Computed values

Calculations on AlB2-type NbB₂ (P6/mmm) (pressure: 2 GPa) with LAK yield a volume of 9.3 Å³/atom.
Calculations on trigonal In₂AlP₂As (P3m1) with DFT (PBEsol) yield an elastic constant C13 of 38.39 GPa, an elastic constant C33 of 129.8 GPa, an elastic constant C44 of 29.98 GPa, a Poisson's ratio (Hill average) of 0.287, a Vickers hardness (empirical estimate) of 5.170 GPa and a longitudinal speed of sound in a polycrystal of 5.072 km/s.
Calculations on rhombohedral TaVMoC₂ (R3m) with PET-OMat-S (machine-learned potential) yield a shear modulus (Hill average) of 128.0 GPa, a Young's modulus (Hill average) of 329.0 GPa, an elastic constant C11 of 446.5 GPa, an elastic constant C12 of 134.6 GPa, an elastic constant C13 of 179.2 GPa and an elastic constant C33 of 423.7 GPa.
Calculations on tetragonal Sc₂BSi₂ (I4/mmm) with PET-OMAD-S (machine-learned potential) yield a formation energy of -0.12 eV/atom.
Calculations on rock-salt MgSe (Fm3̄m) (pressure: 3 GPa) with DFT (PBEsol) yield a volume of 19.4 Å³/atom.
With DFT (PBEsol), we obtain for HfNbC2 (P4/mmm) an elastic Debye temperature of 643.3 K.
Calculations on alpha-Sn (Fd-3m) with r2SCAN meta-GGA yield a volume of 35.4 Å³/atom. As measured, Sn (Fd-3m) has a volume of 34.19 Å³/atom (diffraction).
Calculations on AlB2-type YB₂ with WC yield a volume of 11.9 Å³/atom. Experiment gives YB2 (P6/mmm) a volume of 11.98 Å³/atom (diffraction).
With PET-MAD-S 1.6 (machine-learned potential), we obtain for trigonal InAuPtSn (P3m1) a volume of 21.5 Å³/atom.
Calculations on hexagonal VC₂ (P6/mmm) (lattice parameters set to VB₂ values) with DFT (PBEsol) yield a resistivity times mean free path, ρλ (mean over directions) of 3.760 10⁻¹⁶ Ω m², a resistivity times mean free path, ρλ (in the basal plane) of 3.675 10⁻¹⁶ Ω m² and a resistivity times mean free path, ρλ (along c) of 3.943 10⁻¹⁶ Ω m².
Calculations on ReSTe (F-43m) with DFT (PBEsol) yield a longitudinal speed of sound in a polycrystal of 3.964 km/s, a transverse speed of sound in a polycrystal of 2.257 km/s and an elastic Debye temperature of 270.6 K.
Calculations on tetragonal ZrO₂ (P4₂/nmc) (pressure: 2.5 GPa) with DFT-LDA yield a volume of 10.7 Å³/atom. Experimentally, ZrO2 (P42/nmc) at ambient pressure has a volume of 11.13 Å³/atom (diffraction).
With r2SCAN meta-GGA, we obtain for trigonal AuAg₂Sn (P3m1) a volume of 19.5 Å³/atom.
Calculations on tetragonal GeS₂ (I4̄2d) with DFT-LDA yield a hole mass (harmonic mean over directions) of 0.488 m_e.
With PET-OMAD-S (machine-learned potential), we obtain for C15 ZrMo₂ (remark: without LO-TO splitting) a highest zone-center phonon frequency of 318 cm-1.
With DFT (PBEsol), we obtain for hexagonal NbMoAlC (P6̄m2) a formation energy of -0.41 eV/atom.
Calculations on trigonal SrGaSiH (P3m1) with DFT (PBEsol) yield a density of 4.280 g/cm³, a mean distance to the nearest neighbour of 2.097 Å, a lattice constant a of 4.151 Å, a lattice constant c of 4.848 Å and a mean distance from the Sr site to its 3 nearest neighbours of 2.434 Å. In the lab, it shows a = 4.188, c = 5.003 Å (diffraction).
With rev-vdW-DF2, we obtain for zinc-blende ZnS ((001) biaxial strain, ε∥ = +1.6%, ε⊥ = 0) a theoretical smallest direct gap of 1.809 eV. In experiments on unstrained ZnS (sphalerite, F-43m), the band gap is 3.6 eV.
Calculations on tetragonal LaAlGe (I4₁md) with LDA (VWN) (remark: doubtful) yield a density of states within about 0.2 eV of the Fermi level of 0.204 states/eV per atom.
Calculations on rhombohedral SnTe (R3m) with DFT (PBEsol) (remark: doubtful) yield a thermal expansion coefficient along the c axis at 300 K of 19.16 10⁻⁶/K. As measured, SnTe (cubic, Fm-3m) has a linear thermal expansion coefficient of 21 10⁻⁶/K (270 K).
Calculations on cubic Li₂IrGa (F4̄3m) with PET-OMAD-S (machine-learned potential) (remark: without LO-TO splitting) yield a highest zone-center phonon frequency of 434 cm-1.
Calculations on Al4AsP3 (P-4m2) with DFT (PBEsol) yield a hole mass (harmonic mean over directions) of 0.330 m_e, a shear modulus (Hill average) of 44.15 GPa, a Young's modulus (Hill average) of 112.5 GPa, an elastic constant C11 of 151.1 GPa and an elastic constant C12 of 35.44 GPa.
Calculations on cubic Ca₃NSb (Pm3̄m) (biaxially strained by -2% in the (111) plane) with PBE+D4 yield an energy relative to the unstrained cell of 8.544 meV/atom and a mean in-plane stress, positive in tension of -3.117 GPa.
Calculations on fcc Pd (biaxially strained by -2% in the (001) plane) with DFT (PBEsol) yield a phonon-limited resistivity at 300 K of 8.0 μΩ cm. Measurements on unstrained Pd (Fm-3m) find a resistivity of 10.8 μΩ cm (293 K).
Calculations on half-Heusler LiZnAs with DFT (PBEsol) yield a lowest optical phonon at the zone centre (negative if imaginary) of 183.2 cm⁻¹, a mean lattice thermal conductivity at 300 K of 6.481 W/(m K) and a mean lattice thermal conductivity at 300 K with a single isotope of each element of 6.631 W/(m K).
With DFT (PBEsol), we obtain for tetragonal InAl₂N₃ (I4̄m2) (remark: without LO-TO splitting) a highest zone-center phonon frequency of 714 cm-1.
With GFN1-xTB (tight binding), we obtain for cubic W (Im3̄m) a volume of 17.1 Å³/atom. In the lab, W (Im-3m) shows a volume of 15.85 Å³/atom (diffraction).
Calculations on L21 HfAu₂In with DFT-LDA yield a density of states within about 0.2 eV of the Fermi level of 0.305 states/eV per atom and a mean Fermi velocity of 8.036 10⁵ m/s.
With GFN1-xTB (tight binding), we obtain for w-BN (remark: doubtful) a mean electron effective mass of 1.34 m_e.
Calculations on rutile SnO₂ (P4₂/mnm) with PET-OMAD-S (machine-learned potential) yield a mean lattice thermal conductivity at 300 K of 36.72 W/(m K), a lattice thermal conductivity across the c axis at 300 K of 30.75 W/(m K), a lattice thermal conductivity along the c axis at 300 K of 48.66 W/(m K) and a mean lattice thermal conductivity at 300 K with a single isotope of each element of 38.70 W/(m K). In experiments on SnO2 (P42/mnm), the thermal conductivity is 0.295 W/(cm K) (ceramic, 338.2 K, 98 wt% SnO2, bulk density 6.5 g/cm3), the thermal conductivity is 55 W/(m K) (rutile, in the basal plane) and the thermal conductivity is 98 W/(m K) (along c, 300 K).
With GFN1-xTB (tight binding), we obtain for rhombohedral ordered In₀.₅Ga₀.₅N (R3̄m) (biaxially strained by -3% in the (0001) plane) a volume of 12.2 Å³/atom.
With DFT (PBEsol), we obtain for In2GaN3 (Immm) (on the lattice of Sc2GaN3) a theoretical smallest direct gap of 0.943 eV.